Computed values

| Formula | Symmetry | Functional | Result | experiment |
|---|---|---|---|---|
| Ba2InNbO6 | Fm-3m | hybrid DFT (HSE06) | calculated direct gap Eg^dir 5.17 eV | - |
| LiSiS2 | P2/m | r2SCAN+rVV10 | bulk modulus 43 GPa | - |
| monoclinic Ge2VO6 | C2/c | HSE06, on the structure from r2SCAN+U | ε_inf 3.76 | - |
| chalcopyrite ZnGeP2 | I-42d | DFT (r2SCAN) | lattice contribution to the thermal conductivity along a at 300 K (Boltzmann transport, r2SCAN functional) 41.42 W/mK; lattice thermal conductivity along the b axis at 300 K (BTE, r2SCAN) 41.42 W/mK; lattice thermal conductivity along [001] at 300 K obtained by solving the BTE with r2SCAN force constants 41.57 W/mK; Λ at κ_cum/κL = 0.5 (r2SCAN phonon BTE, 300 K) 509.3 nm; directionally averaged lattice thermal conductivity κl at 300 K for a monoisotopic composition (Peierls–Boltzmann equation, r2SCAN) 45.10 W/mK; Γ_4ph/Γ_total of heat-carrying phonons at 300 K (r2SCAN, BTE) 9.0 % | thermal conductivity 35 W/(m K) (in the basal plane, 300 K), thermal conductivity 36 W/(m K) (along c, 300 K) |